Calculated properties

Compound, Space group, Theory, Remark, Result, lab value
NaMgP, P4/nmm, HSE06, -, calculated least direct gap 2.47 eV, -
La2ZnNiO6, R-3, HSE06, -, calculated least direct gap 2.77 eV; density 7.21 g/cm³; energy above competing phases 48 meV/atom, -
FeSbSe, P21/c, HSE06, -, calculated least direct gap 1.45 eV; calculated band gap with spin-orbit coupling 1.17 eV, -
perovskite DyGaO3, -, HSE06, 4f levels left out, calculated least direct gap 5.74 eV; calculated band gap with spin-orbit coupling 5.72 eV, -
IrPTe, Pbca, r2SCAN, -, calculated least direct gap 1.11 eV, -
BaPdTeO6, P312, HSE06, -, calculated least direct gap 3.32 eV, -
Ga2MoO6, P42/mnm, HSE06, -, calculated least direct gap 2.00 eV, -
In3AlP4, I-42m, HSE06, -, calculated least direct gap 2.00 eV; calculated band gap with spin-orbit coupling 1.97 eV; density 4.24 g/cm³; energy above competing phases 5 meV/atom, "In3AlP4 (alloy, P63mc): band gap 2.05 eV (nanostructure, 300 K, cathodoluminescence)"
Gd3Sc2Al3O12, P1, HSE06, -, calculated least direct gap 6.29 eV, -
Mg2Cd2Te3Se, Cm, HSE06, -, calculated least direct gap 2.08 eV; calculated band gap with spin-orbit coupling 1.80 eV, -
K3Tb(PO4)2, P21/m, HSE06, 4f levels left out, calculated least direct gap 7.05 eV; calculated band gap with spin-orbit coupling 6.97 eV, -
AgIrS2, R-3m, HSE06, -, calculated least direct gap 2.14 eV; calculated band gap with spin-orbit coupling 1.85 eV, -
ZnBeGe2N4, I-4, HSE06, -, calculated least direct gap 3.86 eV; calculated band gap with spin-orbit coupling 3.86 eV; density 5.60 g/cm³; energy above competing phases 46 meV/atom, -
pyrochlore La2Hf2O7, Fd-3m, HSE06, -, calculated least direct gap 5.98 eV, -
Ba2Ag2Se3, C2/m, HSE06, -, calculated least direct gap 2.05 eV, -
Rb3InAs2, Ibam, HSE06, -, calculated least direct gap 1.06 eV, -